Crystal & Space group & System & experiment & Method & Remark & Result \\
\hline
Ag$_3$Ti & P6$_3$/mmc & (0001) plane strained biaxially by -1% & - & PBEsol & - & strain along the (0001) plane normal 0.733 % \\
Ni$_8$YLaGe$_2$ & Immm & - & - & optB88-vdW & - & mean density of states in a window of roughly ±0.4 eV centred on E$_F$ 0.654 states/eV per atom \\
KCs$_2$I$_3$ & P$\bar{3}$m1 & - & - & PET-MAD-S 1.6 (machine-learned potential) & without LO-TO splitting & highest-frequency Γ mode without LO–TO splitting 111 cm⁻¹ \\
ordered Ga$_{0.5}$Al$_{1.5}$NSb & P$\bar{4}$m2 & - & - & PET-MAD-S 1.6 (machine-learned potential) & - & formation energy per atom -0.59 eV per atom \\
NiZn$_2$Ba & R3m & - & - & r2SCAN+SOC & - & mean density of states in a window of roughly ±0.2 eV centred on E$_F$ 0.630 states/eV per atom; mean Fermi velocity ⟨v$_F$⟩ 4.638 10⁵ m/s \\
β-cristobalite SiO$_2$ & I$\bar{4}$2d & (001) plane strained biaxially by +0.8% & unstrained SiO2 (P3121): volume = 12.56 Å³/atom (diffraction) & non-SCC DFTB (tight binding) & - & volume 14.3 A^3/atom \\
kesterite SnZnCu$_2$Se$_4$ & I$\bar{4}$ & - & band gap = 1.0 eV (tetragonal) & r2SCAN+SOC & doubtful: the gap is so narrow that the bands may be crossed or inverted & theoretical smallest direct gap 0.038 eV \\
SrNiCuZn & R3m & - & - & BLYP & - & wavenumber of the lowest-lying optical phonon at the Brillouin zone centre (negative if imaginary) 72.93 cm⁻¹ \\
chalcopyrite SnCdAs$_2$ & I$\bar{4}$2d & (110) plane strained biaxially by +1.6% & - & LDA & - & volume 27.7 A^3/atom \\
Li5InF8 & I-4m2 & - & - & SevenNet-0 (machine-learned potential) & - & wavenumber of the lowest-lying optical phonon at the Brillouin zone centre (negative if imaginary) -34.38 cm⁻¹ \\
MoTiN & Imma & - & - & WC & - & volume 11.9 A^3/atom \\
CdZn$_2$BeSe$_4$ & P$\bar{4}$2m & - & - & HISS & - & theoretical smallest direct gap 2.885 eV \\
KSnAs & P3m1 & - & - & r2SCAN & without LO-TO splitting & highest-frequency Γ mode without LO–TO splitting 215 cm⁻¹ \\
Sc$_3$Te & Cmcm & - & - & r2SCAN & - & Θ$_D$ (elastic) 331.2 K \\
PtTa$_5$ & C2/m & - & - & SevenNet-0 (machine-learned potential) & - & bulk elastic modulus 209 GPa \\
Sr$_3$GeO$_4$ & Amm2 & - & - & r2SCAN & doubtful & m$_e$* 0.48 mₑ \\
FeInLa$_2$O$_6$ & R$\bar{3}$ & - & - & r2SCAN & not the ground state; doubtful & m$_e$* 4.10 mₑ \\
Cu2TiAs2 & P-3m1 & on the lattice of Cu2HfAs2 & - & HSE12s & - & theoretical VBM–CBM gap 0.00 eV \\
AlIrRuTi & F$\bar{4}$3m & - & - & r2SCAN+rVV10 & - & m$_e$* 0.43 mₑ \\
Al$_3$YSi$_2$O$_{10}$ & Pnn2 & - & - & SevenNet-l3i5 (machine-learned potential) & - & volume 12.5 A^3/atom \\
ScSb$_3$Se$_4$TeS & Pm & - & - & HSE06+D3(BJ) & - & theoretical VBM–CBM gap 0.53 eV \\
GaGeP & P3m1 & [0001]–[11$\bar{2}$0] shear strain: +3% & - & r2SCAN & without LO-TO splitting & highest-frequency Γ mode without LO–TO splitting 378 cm⁻¹ \\
PdZr$_2$Ge & P4/mmm & - & - & rev-vdW-DF2 & - & theoretical VBM–CBM gap 0.00 eV \\
NiV$_2$Si & P4/mmm & - & - & SevenNet-l3i5 (machine-learned potential) & doubtful: the cell is unstable against strain in DFT & polycrystalline shear modulus in the Voigt-Reuss-Hill approximation 59.80 GPa; Hill-averaged Young's modulus 163.3 GPa; C$_{11}$ 242.2 GPa; C$_{12}$ 198.3 GPa; C$_{13}$ 158.5 GPa; C$_{33}$ 306.0 GPa \\
ZrLu$_2$O$_5$ & C2/c & - & - & r2SCAN+rVV10 & doubtful & directionally averaged hole effective mass (harmonic mean) 2.299 mₑ \\
MnP-type WP & Pnma & - & - & PET-OMAD-S (machine-learned potential) & - & formation energy per atom -0.46 eV per atom \\
Ga$_2$CaO$_4$ & Cmcm & - & Ga2CaO4 (phase not stated): refractive index = 1.751 (at 589 nm, least principal value) & HSE06+BSE & - & refractive index at 589 nm including excitonic effects 2.044 \\
MoCo2Au2 & P-3m1 & - & - & HSE06 & without LO-TO splitting & highest-frequency Γ mode without LO–TO splitting 248 cm⁻¹ \\
Al$_2$InCNO & R$\bar{3}$m & - & - & r2SCAN & - & mass density 5.045 g/cm^3; nearest-neighbor distance averaged over all atoms 1.985 Å; unit-cell parameter a 3.254 Å; cell parameter along the c axis 45.39 Å; average In-site bond length (6 nearest neighbors) 2.318 Å \\
RuHfK$_2$O$_6$ & Fm$\bar{3}$m & - & - & TM & - & theoretical VBM–CBM gap 0.00 eV \\
Pt$_2$HfSi$_2$ & I4/mmm & in the unit cell of HfNi$_2$Si$_2$ & - & MACE-MPA-0 (machine-learned potential) & - & wavenumber of the lowest-lying optical phonon at the Brillouin zone centre (negative if imaginary) 101.6 cm⁻¹ \\
ordered NiAl$_{0.5}$Ga$_{0.5}$ & P4/mmm & - & - & LDA & - & volume 11.4 A^3/atom \\